First-principles data

With Stillinger-Weber (force field), we obtain for Hg5S2Se2Te [R3m, no. 160] (remark: without LO-TO splitting) a top optical phonon of 334 cm⁻¹. With optPBE-vdW, we obtain for Mo2VTa [Cmmm, no. 65] a volume of 16 Å³ per atom. With r²SCAN, we obtain for RuRh2In2Ga [I4/mmm] a density of 10.84 g/cm³, a mean distance to the nearest neighbour of 2.696 Å, a lattice constant a of 4.447 Å, a lattice constant c of 18.78 Å, a mean distance from Ga to its 8 nearest neighbours of 2.703 Å and a mean distance from In to its 8 nearest neighbours of 2.728 Å. Calculations on GaZn2AgTe4 [I-42m, no. 121] with SG4 yield an elastic constant C13 of 41.18 GPa, an elastic constant C33 of 65.38 GPa, an elastic constant C44 of 26.99 GPa, a Poisson's ratio (Hill average) of 0.323, a longitudinal speed of sound in a polycrystal of 3.597 km/s and a transverse speed of sound in a polycrystal of 1.841 km/s. Calculations on AlGa3Se6 [P1] with GGA-PBEsol (remark: doubtful) yield a static permittivity of 11. Calculations on YBa [P6_3/mmc, no. 194] with r²SCAN yield a density of 4.385 g/cm³, a mean distance to the nearest neighbour of 3.863 Å, a lattice constant a of 3.863 Å, a lattice constant c of 13.26 Å and a mean distance from the Y site to its 12 nearest neighbours of 3.929 Å. Calculations on Al4InN5 [R-3m, no. 166] with DSH (remark: doubtful: differences from other cells or methods may come from unequal k-meshes, smearings or other settings) yield a calculated smallest direct gap of 5.134 eV. In experiments on Al0.8In0.2N (alloy, P63mc), the band gap is 4.24 eV (film, along c, 300 K, spectroscopic ellipsometry). Calculations on AuCuPd2V6 [Amm2, no. 38] with GGA-PBEsol (remark: without LO-TO splitting) yield a top optical phonon of 319 cm⁻¹. Calculations on In5NP3As [Imm2, no. 44] (uniaxial strain ∥ [100]: -1%) with r²SCAN (remark: doubtful: the gap is so narrow that the bands may be crossed or inverted) yield a calculated smallest direct gap of 0.133 eV. Calculations on zinc (Zn) [C2/m, no. 12] with GGA-PBEsol yield a density of states within about 0.2 eV of the Fermi level of 0.202 states/eV per atom, a mean Fermi velocity of 13.24 10⁵ m/s, a Drude plasma energy (mean over directions) of 9.135 eV, a resistivity times mean free path, ρλ (mean over directions) of 9.075 10⁻¹⁶ Ω m² and an energy relative to the hcp structure of 17.01 meV/atom. As measured, Zn (P63/mmc) has a plasma energy of 10 eV. Calculations on Ag5Ge [C2/m, no. 12] with GGA-PBEsol (remark: without LO-TO splitting) yield a top optical phonon of 168 cm⁻¹. With HSE, we obtain for Ti5Zr3N4 [Imm2, no. 44] a bulk modulus of 207 GPa.